| Formula | Symmetry | System | Functional | Remark | Result | observed |
|---|---|---|---|---|---|---|
| O5 Pb1 Ti2 | Pmmn, #59 | at 6 GPa | LDA | - | calculated smallest direct gap 1.932 eV | - |
| GaAl4Sb5 | I-4m2 | - | r2SCAN | - | density 4.448 g/cm³; mean distance to the nearest neighbour 2.671 Å; lattice constant a 4.372 Å; lattice constant c 30.72 Å; mean distance from the Sb site to its 4 nearest neighbours 2.672 Å | - |
| Al1 C2 V3 | P63/mmc, #194 | - | PET-MAD-S 1.6 (machine-learned potential) | - | lowest optical phonon at the zone centre (negative if imaginary) 84.42 cm⁻¹ | - |
| Au1 Si1 Sn2 Sr1 | I4mm, #107 | - | PBEsol | without LO-TO splitting | top optical phonon 339 cm⁻¹ | - |
| NaBaAlH6 | F-43m | - | rSCAN | - | mean electron mass 0.41 electron masses | - |
| CuAlS2 | P3m1 | - | r2SCAN | - | volume 18.5 Å³ per atom | CuAlS2 (I-42d): volume = 18.38 Å³/atom (diffraction) |
| In2 O3 | C2/m, #12 | - | PET-OMat-S (machine-learned potential) | - | volume 13.8 Å³ per atom | In2 O3 (R-3c): volume = 12.61 Å³/atom (diffraction) |
| Hf1 Rh9 V2 | P-3m1, #164 | -0.8% biaxial strain parallel to (0001) | PBEsol | - | lowest optical phonon at the zone centre (negative if imaginary) 98.16 cm⁻¹ | - |
| Au1 La2 | Fm-3m, #225 | - | SevenNet-0 (machine-learned potential) | - | energy of formation -0.52 eV per atom | - |
| Mg3CdO4 | Imm2 | - | PET-MAD-S 1.6+D3(BJ) (machine-learned potential) | - | lowest optical phonon at the zone centre (negative if imaginary) 133.5 cm⁻¹; mean lattice thermal conductivity at 300 K 12.83 W/(m K); mean lattice thermal conductivity at 300 K with a single isotope of each element 13.18 W/(m K) | - |
| Au1 Li1 Ni6 Pt4 | I4/mmm, #139 | - | MACE-MPA-0 (machine-learned potential) | - | volume 13.4 Å³ per atom | - |
| Mg3 Ru1 Sc2 | P4/mmm, #123 | - | PET-OMat-S (machine-learned potential) | - | bulk modulus 55 GPa | - |
| Cu3Sn | I4/mmm | - | HSE12 | - | lowest optical phonon at the zone centre (negative if imaginary) 93.55 cm⁻¹ | - |
| Ca1 F1 H1 O1 | R3m, #160 | -0.8% biaxial strain parallel to (0001) | HSE06 | - | volume 13.7 Å³ per atom | - |
| SnGe3Si8 | P3m1 | - | PET-OMAD-S (machine-learned potential) | - | lowest optical phonon at the zone centre (negative if imaginary) 41.12 cm⁻¹; mean lattice thermal conductivity at 300 K 27.62 W/(m K); lattice thermal conductivity across the c axis at 300 K 33.48 W/(m K); lattice thermal conductivity along the c axis at 300 K 15.89 W/(m K); mean lattice thermal conductivity at 300 K with a single isotope of each element 30.95 W/(m K) | - |
| Be4 S5 Se3 Zn4 | R3m, #160 | - | r2SCAN | - | hole mass (harmonic mean over directions) 0.512 m_e | - |
| Hg1 S1 Te4 Zn4 | R3m, #160 | - | MACE-MPA-0 (machine-learned potential) | - | energy of formation -0.43 eV per atom | - |
| Co1 F6 Pt1 | R-3, #148 | -1.6% biaxial strain parallel to (10-10) | HSE06 | - | net moment 0.38 μB per atom | - |
| Cd1 Pb2 S3 | Immm, #71 | under biaxial strain of +1.6% in the (001) plane, other dimensions fixed | SevenNet-l3i5 (machine-learned potential) | - | energy relative to the unstrained cell 5.142 meV/atom; mean in-plane stress, positive in tension 1.992 GPa | - |
| Ag3SeF2 | Immm | - | SevenNet-0 (machine-learned potential) | doubtful: it relaxed to a cell whose proportions differ from the given one's by over 8% | shear modulus (Hill average) 6.77 GPa; Young's modulus (Hill average) 19.44 GPa; Poisson's ratio (Hill average) 0.436; longitudinal speed of sound in a polycrystal 2.909 km/s; transverse speed of sound in a polycrystal 0.981 km/s; elastic Debye temperature 128.4 K | - |
| N6 V5 Zr1 | P-3m1, #164 | - | HSE06 | - | calculated band gap 0.00 eV | - |
| Al2 Li2 S1 Se3 | C2, #5 | - | rVV10+U | - | bulk modulus 42 GPa | - |
| Ag4 Au1 Ca1 | R3m, #160 | - | PBEsol | - | longitudinal speed of sound in a polycrystal 3.744 km/s; transverse speed of sound in a polycrystal 1.808 km/s; elastic Debye temperature 226.0 K | - |
| Ga3 In1 Sb4 Se4 | Cm, #8 | - | LDA | - | calculated band gap 0.67 eV | - |